Computed values

With r²SCAN+D3(BJ), we obtain for the (010) face of CdAg₂SiSeTe₃ [No. 8] (d_slab = 8.8 Å) a computed smallest direct gap of 1.229 eV.
Calculations on the (100) face of SrCl₄ [No. 2] (d_slab = 20.3 Å) with PBEsol+D3(BJ) yield a computed smallest direct gap of 2.471 eV.
With HISS+SOC, we obtain for MoWS₃Se [No. 26] a computed smallest direct gap of 2.023 eV.
With LDA, we obtain for the (110) face of pyrite-type SiN₂ (d_slab = 7.9 Å) a computed smallest direct gap of 0.807 eV.
With r²SCAN, we obtain for the (010) face of AuK₅Cl₄ [No. 12] (d_slab = 8.9 Å) a computed smallest direct gap of 3.841 eV.
When WS2 (R3m) is measured, the smallest direct gap is 2.06 eV (3R, 77 K, A exciton transition energy, exciton binding not added). With GW (G0W0@r²SCAN), we obtain for 3R-WS2 [R3m] a computed smallest direct gap of 2.432 eV.
Calculations on a nanosheet of PtSn₂Se₆ [No. 162] (2-layer stack) with optB88-vdW yield a computed smallest direct gap of 1.132 eV.
With rVV10, we obtain for a sheet of Mo2SSeTe2 [Cm] (1 layer) a computed smallest direct gap of 1.225 eV.
Calculations on the (100) surface of BaAg2SiS2Te2 [C2] (10.7 Å film) with HSE12s yield a computed smallest direct gap of 2.270 eV.
With HSE06, we obtain for AlBN₂ [No. 115] a computed smallest direct gap of 4.465 eV.
With HSE06, we obtain for the (11-20) face of SrHOCl [No. 186] (d_slab = 8.2 Å) a computed smallest direct gap of 5.723 eV.
With r²SCAN, we obtain for the (11-20) face of Pb₂STe [No. 160] (d_slab = 8.5 Å) a computed smallest direct gap of 1.672 eV.
With LDA, we obtain for Hg₂SiS₄ [No. 121] a computed smallest direct gap of 1.280 eV.
Experimentally, bulk MgTe (F-43m) has a band gap of 3.5 eV (quoted in the Experimental column of Table 1). Calculations on a sheet of MgTe [R-3m] (2 layers) with HSE06+D3 yield a computed smallest direct gap of 3.633 eV.
Calculations on a (11-20) film of Rb2YScS4 (about 8 Å thick) with r²SCAN yield a computed smallest direct gap of 2.511 eV.
With HSE06, we obtain for the (10-10) face of NaGeSb [No. 186] (d_slab = 7.0 Å) a computed smallest direct gap of 1.132 eV.
Calculations on the (11-20) face of NaHS [No. 160] (d_slab = 15.5 Å) with PBEsol yield a computed smallest direct gap of 3.163 eV.
Calculations on the (100) surface of Mg2AgAlS4 [I-42m] (5.7 Å film) with HSE06 yield a computed smallest direct gap of 2.654 eV.
Calculations on a nanosheet of HgPb₂O₂Cl₂ [No. 12] (layer number N = 1) with HSE03 yield a computed smallest direct gap of 3.969 eV.
With r²SCAN, we obtain for the (11-20) face of KPF₆ [No. 148] (d_slab = 11.0 Å) a computed smallest direct gap of 8.520 eV.
With HSE06+D3, we obtain for TiZr₂Hf₂Se₁₀ [No. 8] a computed smallest direct gap of 0.899 eV.
Experimentally, bulk CaF2 (fluorite, Fm-3m) has a smallest direct gap of 11.7 eV (single crystal, Γ15-Γ1 interband transition, above exciton peak, reflection spectra). Calculations on the (311) face of CaF₂ [No. 225] (d_slab = 16.3 Å) with HISS yield a computed smallest direct gap of 8.603 eV.
With r²SCAN, we obtain for Cd₄NaP₃ [No. 166] a computed smallest direct gap of 0.389 eV.
With TASK, we obtain for the (010) face of HgGeSe [No. 11] (d_slab = 9.9 Å) a computed smallest direct gap of 1.266 eV.